r2SCAN+rVV10 predicts that Cs5InBr6 (C2/m) has an energy spacing of the two uppermost valence bands of 1.09 eV.

r2SCAN+rVV10 predicts that C₄H₁₀N₁₂O₂ (Cc) has an electron effective mass m* of 11.00 m_e.

r2SCAN+rVV10 predicts that WMo₃Te₆Se₂ (P3m1) has an occupation n_5p per Te atom of 4.1, a VBM-referenced center of mass of the occupied Te 5p partial DOS of -3.19 eV, an occupation n_4p per Se atom of 4.2 and a VBM-referenced center of mass of the occupied Se 4p partial DOS of -3.79 eV.

r2SCAN+U predicts that NaCuCoO4 (P2/m) (remark: One compound that might be among its lowest competing phases, Cu5Co19O32 (structure by analogy, space group R3m, with 56 atoms in its primitive cell), went uncalculated, so the energy above the hull may be too low) has an energy above the convex hull of 70 meV per atom.

DFT-r2SCAN gives YAgZn₂ (Cmcm) an optical reflectivity R at 450 nm of 50 %, an optical reflectivity R at 550 nm of 54 %, an optical reflectivity R at 633 nm of 59 % and an optical reflectivity R at 650 nm of 62 %.

DFT-r2SCAN predicts that Pd₈AgSi₂ (Immm) has an occupation n_4d per Pd atom of 9.3, a DOS-weighted average of E − EF over occupied Pd 4d states of -2.88 eV, an occupation n_4d per Ag atom of 9.8, a DOS-weighted average of E − EF over occupied Ag 4d states of -4.43 eV, an occupation n_3p per Si atom of 2.6 and a DOS-weighted average of E − EF over occupied Si 3p states of -4.49 eV.

DFT-r2SCAN gives Hf₂ZrPd₂ (P4/mbm) a real part ε1 of the complex permittivity for 633 nm light of -7.4 and an imaginary permittivity ε″ at 633 nm of 21.

DFT-r2SCAN predicts that A15 Zr3Sn (Pm-3n) has an elastic stiffness C11 of 198 GPa, an elastic stiffness C12 of 60.2 GPa and an elastic stiffness C44 of 37.9 GPa.

DFT-r2SCAN gives Hg3AsSe4I (P63mc) a r2SCAN band gap before spin-orbit correction of 1.59 eV. When Hg3AsSe4I (P63mc) is measured, the band gap is 2.13 eV (optical absorption).

DFT-r2SCAN gives LaMg₂Cu (Cmcm) an optical absorption per unit volume of a small spherical particle in water between 400 and 700 nm of 21 μm²/μm³ and an optical absorption per unit volume of a small spherical particle in water between 700 and 1350 nm of 4.2 μm²/μm³.

DFT-r2SCAN gives Sr3MoO6 (R-3) a B/G of 2.71, a longitudinal sound velocity of 5.66 km s⁻¹, a speed of sound (transverse waves) of 2.82 km s⁻¹, a mean sound velocity vm of 3.16 km s⁻¹, a Debye temperature TD of 374 K and a κL,min of 0.99 W/(m·K).

DFT-r2SCAN predicts that K₂Zn₂MnS₄ (C2/m) has a volume of 22.2 Å³ per atom.

DFT-r2SCAN predicts that Sc₈Sb (I4/mmm) has an occupation n_3d per Sc atom of 1.9, a DOS-weighted average of E − EF over occupied Sc 3d states of -0.97 eV, an occupation n_5s per Sb atom of 1.6, a DOS-weighted average of E − EF over occupied Sb 5s states of -10.24 eV, an occupation n_5p per Sb atom of 4.0 and a DOS-weighted average of E − EF over occupied Sb 5p states of -3.61 eV.

DFT-r2SCAN gives LaCoSi₃ (Cmmm) an occupation n_3p per Si atom of 2.8 and a DOS-weighted average of E − EF over occupied Si 3p states of -3.24 eV.

DFT-r2SCAN predicts that Ba₂Hg₃Pd₇O₁₄ (C2/m) has a net spin moment of 0.01 μ_B/atom.

r2SCAN shifted to the HSE06 gap gives IrAsS (Pca2₁) a RI (long-wavelength limit) of 3.51, an optical dielectric constant of 12.3, a RI at 589 nm of 3.86, a long-wavelength birefringence of 0.006, a double refraction for 589 nm light of 0.009 and a photon energy at which the direct absorption coefficient reaches 1 μm⁻¹ of 3.06 eV.